Computed values

- Co₂Mg₃O₆ in C2/m, #12: r2SCAN+U ΔE_f -2.1 eV atom⁻¹
- Co₂VNbSi₂ in P4̄m2, #115: r²SCAN average volume per atom 14 Å³ per atom
- CdN₂H₆F₂ in C2/m, #12: r2SCAN+D4 mass per unit volume 3.16 g/cc, formation energy ΔE_cp relative to the most competing phases -38 meV per atom
- WSiO₅ in P4/n, #85: r²SCAN ΔE_f -2.6 eV atom⁻¹
- Hf₃Au₄O₈ in R3̄m, #166: HSE06 calculated E_gap 2.6 eV
- Cu₄Ac₃Si₄ in Immm, #71: r²SCAN formation energy ΔE_cp relative to the most competing phases -3 meV per atom, cohesive energy of the solid 4.64 eV atom⁻¹
- MoSmN₃ in R3c, #161, (101̄4) surface plane: r²SCAN (remark: may be polar) specific surface energy 2.2 J/m^2
- NbTaSi₄ in P6₂22, #180, (112̄2) surface plane: the study of adsorption in BEEF-vdW (on RPBE's structures) BEEF-vdW ensemble spread of the H* binding energy 0.12 eV
- LiSi₂N₃ in Cmc2₁, #36: r²SCAN shear modulus of elasticity 132 GPa, Young's modulus (Y) 314 GPa
- Cu₈Pt₁₆Lu₇Si in P4/mmm, #123: r²SCAN net magnetic moment μ 0.0 Bohr magnetons per atom
- SnBa₂S₄ in P2₁/c, #14: PBEsol ΔSCF, scaled to measurement estimated position of the lowest-energy 4f–5d absorption of trivalent cerium 2.99 eV
- Tl6Si2O7 in P-3: the study of doping limits (r2SCAN, against HSE06's band edges) p-type doping limit relative to the valence band maximum 0.20 eV
- V₄Zr₄Ge₃Si in Cmcm, #63: r²SCAN ΔE_f -0.8 eV atom⁻¹
- Mn₃Zr₂Ge in R3̄m, #166: r²SCAN ΔE_f -0.3 eV atom⁻¹
- Bi₂Sr₉Te₆ in P3̄m1, #164: HSE06 calculated minimum direct band gap 1.79 eV, calculated band gap with SOC 1.05 eV
- Lu2(CN2)3 in P6322, interstitial He: r²SCAN binding energy (BE) of one additional He atom -0.10 eV, ΔV_rel(He_i) 1.9 Å^3, change in total cell magnetisation on addition of one helium atom 0.00 Bohr magnetons